Q: What does vdW-DF give for Li2LaBiS4 [C2/m] (remark: doubtful)?
A: The hole mass (harmonic mean over directions) is 0.582 m_e.

Task: estimate the r2SCAN+rVV10 result for CdSe [Fm-3m] (remark: without LO-TO splitting).
Answer: highest zone-center phonon frequency 99 cm⁻¹
Experiment gives CdSe (P63mc) a zone-centre TO phonon of 20.6 meV (300 K).

Task: estimate the PET-OMat-S+D3(BJ) (machine-learned potential) result for hafnium germanate [P-4m2] (under 8 GPa pressure).
Answer: volume 10.2 Å³ per atom
Experimentally, HfGeO4 (I41/a) at ambient pressure has a volume of 10.34 Å³/atom (diffraction).

Task: estimate the GFN1-xTB (tight binding) result for Al₂PAs [R3m] ((0001) plane strained biaxially by +1.2%).
Answer: volume 21.8 Å³ per atom

Q: What does DFT (LDA) give for bcc tungsten?
A: The elastic constant C44 is 154.2 GPa.
Experimentally, it has a C44 of 151.4 GPa (cubic, single crystal, 293 K).

Task: estimate the HSE06@PBE result for YInN2 [R-3m].
Answer: calculated band gap 2.77 eV

Task: estimate the DFT-PBE result for NbN [Fm-3m].
Answer: density of states within about 0.2 eV of the Fermi level 0.456 states/eV per atom and mean Fermi velocity 8.639 10⁵ m/s

Q: What does DFT-PBE give for zinc metastannate [R3c] ((0001) plane strained biaxially by -1.2%)?
A: The strain normal to the (0001) plane is 1.121 %.

Task: estimate the DFT-HSE06 result for CdSc₂S₄ (cadmium scandium sulfide) [P1].
Answer: calculated band gap 3.20 eV
Experimentally, CdSc2S4 (spinel, Fd-3m) has a band gap of 2.3 eV.

Task: estimate the DFT-PBE result for an ultrathin sheet of gallium(II) sulfide (remark: without LO-TO splitting).
Answer: highest zone-center phonon frequency 348 cm⁻¹

Task: estimate the MACE-MPA-0 (machine-learned potential) result for CdZnSSe [Pmm2] ((100) plane strained biaxially by +1.5%).
Answer: volume 25.3 Å³ per atom

Q: What does DFT-PBE give for wurtzite AlN [P63mc] (remark: without LO-TO splitting)?
A: The highest zone-center phonon frequency is 708 cm⁻¹.
Experiment gives AlN (F-43m) a highest zone-centre phonon of 646 cm⁻¹ (film, infrared spectroscopic ellipsometry).

Task: estimate the PET-OMat-S (machine-learned potential) result for half-Heusler HfPtGe [F-43m].
Answer: shear modulus (Hill average) 57.34 GPa, Young's modulus (Hill average) 152.5 GPa, elastic constant C11 204.0 GPa, elastic constant C12 121.9 GPa, elastic constant C44 71.70 GPa and Poisson's ratio (Hill average) 0.330

Q: What does DFT-PBEsol give for ZrHfSiGe [Pmm2]?
A: The volume is 17.9 Å³ per atom.

Q: What does DFT-PBEsol give for M'-yttrium tantalate ((001) plane strained biaxially by +1.6%)?
A: The calculated band gap is 4.02 eV.
In the lab, unstrained YTaO4 (P2/c) shows a band gap of 5.1 eV (powder, absorption edge and luminescence excitation).

Task: estimate the PET-OMat-S (machine-learned potential) result for BaNbIr₆Si₄ (barium niobium iridium silicide) [P6/mmm].
Answer: formation energy -0.43 eV per atom

Q: What does MACE-MPA-0 (machine-learned potential) give for Ba₂ZrTiO₆ (barium zirconium titanium oxide) [P4/mmm] (remark: without LO-TO splitting)?
A: The highest zone-center phonon frequency is 709 cm⁻¹.

Task: estimate the DFT-PBE result for LaSb₂FeO₆ [R3] (remark: doubtful).
Answer: mean electron effective mass 6.77 electron masses

Q: What does DFT-PBEsol give for Ge₉Si [I-4m2] (strained +0.75% in shear between [100] and [001])?
A: The energy relative to the unstrained cell is 0.244 meV/atom and the shear stress is 0.465 GPa.

Task: estimate the GW (G0W0@PBEsol) result for In5AlP6 [P-4m2] (at 6 GPa).
Answer: calculated band gap 1.96 eV

Task: estimate the DFT-PBE result for Co₂Ni₂GeSi₃ [Pm] ((001) plane strained biaxially by -0.5%).
Answer: longest distance from Ge to its first shell of neighbours 2.629 Å and strain normal to the (001) plane 0.457 %

Task: estimate the GLLB-SC result for Ga₂Al₂P₃As [Amm2] (uniaxial [010] strain of +2.4%, laterally clamped).
Answer: calculated band gap 2.00 eV

Q: What does MACE-MPA-0+D3(BJ) (machine-learned potential) give for lithium tellurite [Cmm2]?
A: The volume is 13.5 Å³ per atom.
In the lab, Li2TeO3 (C2/m) shows a volume of 27.53 Å³/atom (diffraction).

Task: estimate the MACE-MPA-0 (machine-learned potential) result for ScYTi₂O₆ (scandium yttrium titanium oxide) [R32] (under 4.5 GPa pressure).
Answer: volume 11.1 Å³ per atom